- Zn2CoTi (space group Fm-3m, no. 225), constrained to the TiPdZn2 lattice: DFT-PBEsol density of states N(E) averaged over approximately E_F ± 0.2 eV 0.625 states/eV per atom, average Fermi velocity 3.246 10⁵ m/s, maximum spin magnetic moment on a single atom 0.000 μB
- GaInO2 (space group P-6m2, no. 187): PBE+D3(BJ) lowest zone-center optical phonon frequency (negative if imaginary) 47.03 1/cm
- ilmenite-type magnesium metastannate: DFT-PBEsol Voigt–Reuss–Hill shear modulus 77.91 GPa, modulus of elasticity (Hill average) 199.4 GPa, stiffness matrix element C11 287.2 GPa, stiffness matrix element C12 123.2 GPa, stiffness matrix element C13 81.83 GPa
- Zn3MgO4 (space group Amm2, no. 38), -3.6% axial strain in the [010] direction: rigid-ion Morse (force field) total energy per atom referenced to zero strain 5.202 meV/atom, stress along the uniaxial loading direction (positive for tension) -4.109 GPa
- niobium(II) oxide (space group Pm-3m, no. 221), biaxial ε_∥ = -1%, (001) plane: MACE-MPA-0 (machine-learned potential) cell volume per atom 12.6 Å³ per atom [expt.: unstrained NbO (Pm-3m): volume 12.44 Å³/atom (diffraction)]
- trisodium arsenide (space group Fm-3m, no. 225): DFT-PBE cell volume per atom 23.1 Å³ per atom [expt.: Na3As (P63/mmc): volume 25.17 Å³/atom (diffraction)]
- W3MoS2Se6, 2D sheet: r2SCAN+rVV10 (remark: doubtful) electron affinity (EA) 4.02 eV
- Cu3AgCo4 (space group I4/mmm, no. 139): DFT-PBE cell volume per atom 12.2 Å³ per atom
- GaIn5N5Sb (space group P3m1, no. 156): DFT-PBEsol computed energy band gap 0.00 eV
- IrPdSi (space group P-62m, no. 189): vdW-DF density of states N(E) averaged over approximately E_F ± 0.2 eV 0.592 states/eV per atom
- Pb3Eu (space group P4/mmm, no. 123), shear strain of +5.4% between the [110] and [001] directions: MACE-MPA-0 (machine-learned potential) total energy per atom referenced to zero strain 6.132 meV/atom, shear stress τ 1.195 GPa
- NaH2P3O9 (space group P-1, no. 2): DFT-r2SCAN cell volume per atom 10.1 Å³ per atom
- ZnB4Ge (space group Pmmm, no. 47): DFT-PBEsol cell volume per atom 9.5 Å³ per atom
- MnLaSi2 (space group Cmcm, no. 63), +2% (010) biaxial strain, out-of-plane dimension fixed: DFT-PBE density of states N(E) averaged over approximately E_F ± 0.2 eV 0.403 states/eV per atom, electron spin polarization in an energy window around E_F -22.77 %, maximum spin magnetic moment on a single atom 2.174 μB [expt.: unstrained MnLaSi2 (Cmcm): ordered moment 2.07 μB (for Mn, 2 K, neutron powder diffraction)]
- tantalum(IV) selenide, 2D sheet: DFT-PBE E_vac − E_F 5.39 eV
- NbZrHf2O8 (space group Pmm2, no. 25), biaxial ε_∥ = -1.5%, (001) plane: revTPSS (remark: doubtful) density of states N(E) averaged over approximately E_F ± 0.4 eV 0.261 states/eV per atom